How well do first-principles methods describe Li2ZnMn3O8 (P213)?

### Volume
| source | value | notes |
|---|---|---|
| r2SCAN+U | 9.71 Å³/atom | calculated |
| DFT (r2SCAN) | 9.66 Å³/atom | calculated |
| experiment | 9.82 Å³/atom | diffraction |